Calculated properties

GGA-PBE predicts that the (110) surface of zinc-blende indium monobismuthide (14.5 Å film) has a surface energy γ of 0.26 J/m². GGA-PBE gives Al12W (Im-3, #204) a unit-cell edge length a of 7.593 angstrom. As measured, Al12W (Im-3) has a = 7.58 Å (powder diffraction).